With r²SCANh, we obtain for Ag$_6$GeO$_4$(SO$_4$) (I4$_1$/amd, No. 141) a volume of 14.0 Å³ per atom. Measurements on it find a volume of 14.42 Å³/atom (diffraction).
With DFT (r2SCAN), we obtain for the (110) surface of FeAl (P4/mmm) an adsorption energy of whole N2 in r2SCAN of -0.25 eV.
Calculations on the (10$\bar{1}$3) facet of HfTi$_2$N (P6$_3$/mmc, No. 194) with DFT (r2SCAN) yield a work function of 4.02 eV.
With r²SCAN+rVV10, we obtain for the (101) surface of gamma-TiAl (P4/mmm) a work function of 4.41 eV.
Calculations on Zr$_2$Ni$_2$Si$_3$ (Cmcm, No. 63) with DFT (r2SCAN) yield a formation energy of -0.83 eV per atom.
Calculations on a neutral Te vacancy in AgIn2AsTe2 (I-4m2) with r²SCAN+rVV10 yield a change of the net moment by a vacancy of 0.00 μB.
Calculations on ZrSe$_3$ (P2$_1$/m, No. 11) with rev-vdW-DF2 yield a net magnetic moment of 0.00 μB per atom.
With r²SCAN+rVV10, we obtain for In$_5$P$_3$S$_3$ (Cm, No. 8) a calculated band gap of 1.37 eV.
With DFT (r2SCAN), we obtain for CeRhSi$_3$ (I4mm, No. 107) a largest atomic moment of 0.82 μB, a magnetisation of 0.00 T, a size of the spin polarisation at Fermi level of 0.00 % and a lead of parallel spins over the best other order of -7 meV per magnetic atom. Measurements on CeRhSi3 (I4mm) find an ordered moment of 0.1 μB (tetragonal noncentrosymmetric I4mm, for Ce).
With r²SCAN+rVV10, we obtain for ordered Sr$_{0.2}$Ca$_{0.8}$O (R$\bar{3}$m, No. 166) a bulk modulus of 114 GPa.
Calculations on Ni$_3$B (Pnma, No. 62) with r²SCAN+rVV10 yield a net magnetic moment of 0.00 μB per atom.
With hybrid DFT (HSE06), we obtain for cubic pyrochlore Ca$_2$Ta$_2$O$_7$ a volume of 12.9 Å³ per atom. When Ca2Ta2O7 (Fd-3m) is measured, the volume is 12.67 Å³/atom (diffraction).
Calculations on the (021) facet of HfNi$_3$ (Pmmn, No. 59) (ISPIN = 1) with r²SCAN+rVV10 yield a surface energy of 2.69 J/m².
Calculations on Ba3Fe3NbSi2O14 (P321) with r²SCAN+U yield a gain of a non-collinear order over the lowest collinear one of 1.6 meV per magnetic atom, a gain of a non-collinear order with the crystal held of 2.0 meV per magnetic atom, a gain of the lowest order found, collinear or not, over the try's own of 2.8 meV per magnetic atom and a lead of the lowest order, collinear or not, over parallel spins of 24 meV per magnetic atom.
Calculations on Sc$_2$AuZn (P4/mmm, No. 123) with r²SCAN+rVV10 yield a shear modulus of 57 GPa and a Young's modulus of 143 GPa.
With a search for hops corrected in HSE06 (with a learned potential, which alone relaxed some or all structures), we obtain for trirutile NiTa$_2$O$_6$ a migration barrier for interstitial Cu along the easiest path, by HSE06 of 0.552 eV.
Calculations on MgMn$_2$O(PO$_4$)$_2$ (Pnma, No. 62) with r²SCAN+U yield a formation energy of -2.44 eV per atom.
With G0W0 from r²SCAN (with r²SCAN's spin-orbit coupling added), we obtain for AlAsO$_3$ (Pnma, No. 62) a calculated least direct gap by G0W0 with spin-orbit coupling of 5.43 eV and a calculated excess of the least direct gap over the band gap by G0W0 with spin-orbit coupling of 0.07 eV.
With DFT (r2SCAN), we obtain for TaMo$_4$ (I4/m, No. 87) a density of 11.69 g/cm³, an energy above competing phases of 6 meV/atom, a cohesive energy of 6.20 eV/atom and a states at Fermi level of 0.43 per eV per atom.
Calculations on BeHgTe2 (I-42d) with hybrid DFT (HSE06) yield a complexity factor of the holes in HSE06 of 1.3, a hole mass in HSE06, in the lightest direction of 0.43 mₑ, a hole mass in HSE06, in the heaviest direction of 0.45 mₑ, a least vertical distance from the holes' band to the next, near its edge, in HSE06 of 0.01 eV, an assured complexity factor of the holes in HSE06 of 1.3 and an assured density-of-states mass of the holes in HSE06 of 0.54 mₑ.
With DFT (r2SCAN), we obtain for the (221) surface of CaCoO2 (Cmcm) a surface energy of 0.82 J/m².
With band alignment (HSE06, as a correction to r²SCAN+rVV10), we obtain for the (0001) facet of BiGeTe$_3$ (R$\bar{3}$, No. 148) (against: InP) a barrier for electrons from InP by HSE06 of -0.13 eV, a barrier for holes from InP by HSE06 of -0.46 eV and a limiting barrier from InP by HSE06 of -0.46 eV.
With DD-RSH-CAM, we obtain for okayamalite (Ca$_2$SiB$_2$O$_7$) a calculated band gap of 9.79 eV.
With DFT (r2SCAN), we obtain for GdMg2Cu (Cmcm) a shear modulus of 27 GPa and a Young's modulus of 70 GPa.